formula, space group, functional, result, experiment
Sb₂Te₃, Pmm2, r2SCAN+D4, theoretical band gap 0.00 eV, Sb2Te3 (R-3m): band gap 0.28 eV
CoGa4, Im-3m, r2SCAN, maximum local magnetic moment 0.93 μB; saturation magnetisation μ_0M_s 0.15 T; spin polarization ratio at the Fermi energy (absolute value) 13 %; energy by which FM order is favored over the best competing order 72 meV per magnetic atom, -